Calculated properties

| formula | space group | system | experiment | theory | remark | volume [Å³/atom] |
|---|---|---|---|---|---|---|
| rhombohedral ordered Cd0.2Hg0.6Zn0.2Se | R3m | - | - | SCAN+rVV10 | - | 27.4 |
| hexagonal LiTiNO | P-6m2 | - | - | DFT (PBEsol) | - | 9.9 |
| monoclinic Cd2Nb2S7 | C2/m | - | - | DFT (r2SCAN) | - | 26.6 |
| tetragonal Rb2CaMgAs2 | P-4m2 | - | - | SOGGA | - | 30.7 |
| tetragonal Hg3S2Te | I-4m2 | - | - | Stillinger-Weber (force field) | - | 27.7 |
| BeZn2OTe2 | P63mc | - | - | r2SCAN+D3(BJ)-ATM | - | 20.7 |
| tetragonal Pb3Zn2Te5 | I-4m2 | - | - | r2SCAN+rVV10 | - | 38.0 |
| cubic Laves phase ZrCo2 | - | +1.6% strain applied along the [001] axis | unstrained ZrCo2 (Fd-3m): volume = 13.89 Å³/atom (diffraction) | DFT (r2SCAN) | - | 13.4 |
| WMoS4 | P-6m2 | - | - | GFN1-xTB (tight binding) | doubtful: it relaxed to a cell whose proportions differ from the given one's by over 8% | 17.3 |
| zinc blende CdSe | F-43m | -1% strain applied along the [110] axis | unstrained CdSe (P63mc): volume = 28.05 Å³/atom (diffraction) | Stillinger-Weber (force field) | - | 27.5 |
| tetragonal SiC | P4_2/mnm | (001) in-plane biaxial strain of +1.6% | unstrained SiC (R3m): volume = 10.33 Å³/atom (diffraction) | SCAN | - | 11.0 |
| pyrite-type SiO2 | - | at a pressure of 3 GPa | SiO2 (P3121) at ambient pressure: volume = 12.56 Å³/atom (diffraction) | BKS (force field) | - | 7.1 |
| trigonal Cs2PbF6 | P-3m1 | at a pressure of 3 GPa | - | PET-MAD-S 1.6 (machine-learned potential) | - | 18.1 |
| tetragonal SrCu2Te2 | I4/mmm | - | - | hybrid DFT (HSE06) | - | 24.7 |
| monoclinic SnZrS3Se | Cm | - | - | r2SCAN+D3(BJ) | - | 24.0 |
| monoclinic ZnInGaSnN4 | Pm | - | - | optB88-vdW | - | 14.1 |